Simulation summary

| Crystal | Symmetry | Case | experimental value | Functional | Remark | Mean atomic volume [Å³ per atom] |
|---|---|---|---|---|---|---|
| Ti3InN | Pm-3m | - | - | DFT (PBEsol) | - | 14.3 |
| Cd2HgTe3 | I-4m2 | -2.4% biaxial strain in the (001) plane | - | WC | - | 33.4 |
| Li3RuC4 | Immm | - | - | r2SCAN meta-GGA | - | 10.5 |
| PbGeSi4N8 | Pm | - | - | GFN1-xTB (tight binding) | - | 12.7 |
| Sb2Te3 | Pnma | - | Sb2Te3 (R-3m): volume 31.24 Å³/atom (diffraction) | MACE-MPA-0+D3(BJ) (machine-learned potential) | - | 32.4 |
| NaCl-type HgS | - | at 6 GPa | HgS (F-43m) at ambient pressure: volume 25.05 Å³/atom (diffraction) | PBEsol+D3(BJ)+SOC | - | 18.5 |
| Co3Cu3Cd2N2 | P-4m2 | +2.4% biaxial strain in the (001) plane | - | r2SCAN meta-GGA | doubtful | 11.9 |
| Pb2GeSe3 | P-3m1 | - | - | PET-OMAD-S (machine-learned potential) | - | 26.0 |
| HfCrCN | R3m | at 5 GPa | - | MACE-MPA-0 (machine-learned potential) | - | 9.8 |
| CaLa2NbO6 | P21/c | - | - | DFT (PBEsol) | - | 13.8 |
| AuIn2 | Fm-3m | - | volume 22.91 Å³/atom (diffraction) | DFT (PBEsol) | - | 23.6 |
| RbLiSr2Cl6 | P4/mmm | at 3 GPa | - | DFT (PBE) | - | 32.6 |
| InPS4 | I-4 | - | volume 23.87 Å³/atom (diffraction) | DFT (PBE) | - | 26.1 |
| B4 MgO | - | +2% biaxial strain in the (10-10) plane | unstrained MgO (Fm-3m): volume 9.34 Å³/atom (300 K, diffraction) | r²SCAN+D3(BJ) | - | 11.8 |
| wurtzite GaP | - | - | GaP (F-43m): volume 20.24 Å³/atom (diffraction) | DFT (PBE) | - | 20.8 |
| WMoGeSi3 | P4mm | - | - | DFT (PBE) | - | 14.1 |